DFT results

r²SCAN run on LaPS(101) slab (space group Pnma) finished: surface energy σ = 0.6 J m⁻²
r²SCAN run on HfN (space group P63/mmc) finished: bulk modulus = 274 GPa [experiment: HfN (Fm-3m): bulk modulus 260 GPa]
Boltzmann equation in PET-OMat, on a structure that the potential relaxed and DFT didn't run on CaV2As2O8F2 (space group C2), temperature: 300 (remark: without scattering by spins) finished: mean LTC at 300 K (phonon Boltzmann equation, machine-learned force field) = 2.30 W/m-K, BTE-calculated κ_latt in the direction of easiest heat flow at 300 K (ML interatomic potential) = 2.59 W/m-K, smallest principal value of the MLIP-based BTE lattice thermal conductivity tensor at 300 K = 1.83 W/m-K, ratio of maximum to minimum directional lattice thermal conductivity at 300 K from the Boltzmann transport equation with a machine learning interatomic potential = 1.42, directionally averaged lattice thermal conductivity κL of the isotopically pure crystal at 300 K from the phonon BTE with an ML potential = 2.30 W/m-K, lattice contribution to the a-axis thermal conductivity at 300 K (MLFF + BTE) = 2.27 W/m-K
r2SCAN+rVV10 run on In2Ag2TeSe3 (space group C2) finished: theoretical density = 5.80 g/cm³, energy above the lowest-energy combination of other phases = 8 meV per atom, energy of cohesion = 3.23 eV/atom
r2SCAN+rVV10 run on Au2TeS2(001) slab (space group C2/m) (remark: perhaps lowered by a distortion) finished: surface energy σ = 0.3 J m⁻²
r²SCAN run on strontium tantalum oxide (Sr3Ta2O8) (space group I41/a) finished: bulk modulus = 117 GPa
r2SCAN+U+rVV10 run on CaTiB2O6 (space group R-3) finished: modulus of rigidity = 67 GPa, modulus of elasticity = 174 GPa
r2SCAN with the gap of HSE06, with independent particles run on BeSiP2 (space group I-42d) finished: 193 nm k value of the film = 3.18, 193 nm refractive index (RI) of the film = 2.22